- Cu12Mo (Im-3): DFT-r2SCAN calculated energy band gap 0.00 eV
- MgMoN2 (R-3m): SevenNet-0 (machine-learned potential) average volume per atom 9.9 Å³/atom; vs experimental value: MgMoN2 (P63/mmc): volume 9.68 Å³/atom (298 K, diffraction)
- SnCuPd2 (Pmma): DFT (LDA) density of states within about 0.4 eV of the Fermi energy 0.457 states/eV per atom
- TaNiSr2O6 (Fm-3m), ferromagnetic order: DFT-HSE06 largest local magnetic moment (spin contribution) 1.210 μ_B
- Ru2Ge3 (R-3c): mTASK calculated energy band gap 0.34 eV; vs experimental value: Ru2Ge3 (tetragonal high-temperature phase, P-4c2): band gap 0.34 eV (high-temperature phase, gap derived from resistivity, resistivity vs temperature)
- B2 AlIr (Pm-3m): r²SCAN+SOC calculated energy band gap 0.00 eV
- Li2ZnSiTe4 (I-42m): PET-OMat-S (machine-learned potential) Voigt–Reuss–Hill shear modulus 14.87 GPa, Young's modulus (Voigt–Reuss–Hill average) 38.26 GPa, elastic stiffness c11 45.27 GPa, elastic stiffness c12 25.38 GPa, elastic stiffness c13 21.66 GPa, elastic stiffness c33 42.11 GPa
- TiSTe (P2/m): PBEsol+DMFT long-time d-shell moment in the paramagnet (maximum over sites) 0.103 μ_B, max. instantaneous d moment 1.524 μ_B, quasiparticle mass enhancement 1.126